First-principles data

Crystal  Symmetry  Case  Functional  Remark  Result  experiment
Li5Pt2P2  R-3m  -  r2SCAN  -  magnetization M 0.00 μB per atom  -
titanium vanadium nitride TiVN$_3$  Cc  -  r2SCAN  -  static dielectric constant 19.4  -
PdTe  P63/mmc  wavelength: 633, thickness: 10  PBEsol  -  plasma energy (minimum over polarisation directions) 5.16 eV  -
Si$_7$AsH$_7$  P1  -  r²SCAN+rVV10  -  vertical energy spacing from the valence band edge to the next band below 0.72 eV; minimum energy separation to the next conduction band for states near the CBM 0.53 eV; smallest energy separation to the next band among states near the valence band maximum 0.61 eV  -
Ir2ZnAl  Fm-3m  -  r2SCAN  -  ρ 14.73 g/cm^3; signed distance to the hull of all other phases (positive above) 7 meV/atom; E$_{coh}$ per atom 5.50 eV/atom; DOS(E$_F$) 0.22 per eV per atom  -
aluminum titanium nitride AlTi$_4$N$_5$  P4/nmm  -  r2SCAN  -  average volume per atom 9.3 Å³ per atom  -
KPt2Se3  R-3m  -  r2SCAN  -  heat of formation -0.75 eV/atom  -
lanthanum nitride La$_3$N$_2$  Immm  -  r2SCAN  the magnetic order is undecided  magnetization M 0.07 μB per atom  -
anglesite (lead sulfate)  -  -  HSE06  without LO-TO splitting  ω$_{max}$(Γ) 1241 1/cm  highest zone-centre phonon = 1157 cm⁻¹ (Raman)
Ba$_3$NbSb$_3$O  Pnma  -  r²SCAN+rVV10 with independent particles and HSE06's gap, at long wavelengths  -  IPA birefringence Δn(0) in the static limit 0.411; independent-particle refractive index in the long-wavelength limit 3.05  -
intermetallic Rh$_2$FeGa  Fm$\bar{3}$m  double counting: fixed, kelvin: 600  PBEsol+DMFT at 600 K with a fixed double counting  -  magnetic-ion share of the DMFT DOS at the gap edge where that share is smaller (0 if gapless or if a wide band sets the gap) 0.0 %  -
lithium zinc germanide Li$_2$ZnGe$_3$  Pmn2$_1$  -  r²SCAN, for the best-conducting or the mean polarisation  above a zero of ε1 at 0.55 eV that is too damped to count  ħω_p of the lowest plasmon (most conductive polarisation or polarisation average) 15.34 eV  -